First-principles data

r2SCAN0 run on zirconium germanate (space group #65) finished: computed direct gap Eg,dir = 4.275 eV
HSE06 run on YLuV2O8 (space group I-4m2) finished: computed direct gap Eg,dir = 4.589 eV
HSE06 run on LuInSe2 (space group #8) finished: computed direct gap Eg,dir = 2.198 eV, hole effective mass (harmonic mean over directions) = 0.224 mₑ
HISS run on monoclinic Cu2GeS3 (space group Cc) finished: computed direct gap Eg,dir = 2.018 eV [experiment: band gap 1.59 eV (exciton photoluminescence)]
r2SCAN+SOC run on ordered GaP0.2As0.8 (space group #82) finished: computed direct gap Eg,dir = 1.144 eV [experiment: GaP0.2As0.8 (alloy, F-43m): band gap 1.62 eV (300 K)]
HSE06 run on β-beryllium oxide, under uniaxial strain of +4.5% in the [100] direction finished: computed direct gap Eg,dir = 8.935 eV [experiment: unstrained BeO (P63mc): band gap 10.6 eV]
HSE06+D3(BJ) run on alpha-Bi2SeO5 (space group Aem2), +3% biaxial strain in the (001) plane finished: computed direct gap Eg,dir = 4.342 eV
r2SCAN+rVV10 run on chalcopyrite cadmium germanium arsenide, [001], [110] shear strain component = +1.2% (remark: doubtful: the gap is so narrow that the bands may be crossed or inverted) finished: computed direct gap Eg,dir = 0.083 eV [experiment: unstrained CdGeAs2 (I-42d): band gap 0.53 eV]
ωB97X run on kesterite Ag2ZnSiS4 finished: computed direct gap Eg,dir = 7.663 eV [experiment: Ag2ZnSiS4 (monoclinic, Pc): band gap 3.28 eV (direct)]
WC run on lanthanum ditelluride (space group #12), under uniaxial strain of +1.5% in the [100] direction finished: computed direct gap Eg,dir = 0.985 eV
M11 run on molybdenum dinitride (space group #187) finished: computed direct gap Eg,dir = 5.923 eV
r2SCAN+D3(BJ) run on Na2Li2SnO4 (space group #12) finished: computed direct gap Eg,dir = 2.811 eV
HSE06 run on Ca6Si2O (space group #225) finished: computed direct gap Eg,dir = 0.855 eV
r2SCAN+D4 run on BSi2As (space group #122) finished: computed direct gap Eg,dir = 0.252 eV
HSE06 run on magnesium orthogermanate (space group #227), biaxial ε∥ = +2%, (001) plane finished: computed direct gap Eg,dir = 5.030 eV [experiment: Mg2GeO4 (spinel, Fd-3m): optical gap 5.1 eV (film, spectroscopic ellipsometry)]
r2SCAN run on TiAuGa (space group #216), (001) plane strained biaxially by -3.6%, remaining dimensions unchanged finished: computed direct gap Eg,dir = 1.105 eV
HSE06 run on HgCd3S2Te2 (space group P3m1) finished: computed direct gap Eg,dir = 0.532 eV
HSE12 run on VPtAl (space group #216) finished: computed direct gap Eg,dir = 1.296 eV
LDA run on ordered Sc0.5In0.5N (space group #129) finished: computed direct gap Eg,dir = 0.495 eV
GW (G0W0@HSE06) run on NaAgCdGeSe4 (space group #82), under uniaxial strain of +1% in the [100] direction finished: computed direct gap Eg,dir = 2.215 eV
HSE06 run on CdAlGaSe2Te2 (space group C2) finished: computed direct gap Eg,dir = 2.314 eV
OFR2 run on SrPtH4 (space group #71) finished: computed direct gap Eg,dir = 2.089 eV
HISS+SOC run on Li2BiSbSe4 (space group #10) finished: computed direct gap Eg,dir = 1.015 eV
optB88-vdW run on ScGa2AlN4 (space group Pmm2), +1% uniaxial strain along [100] finished: computed direct gap Eg,dir = 2.763 eV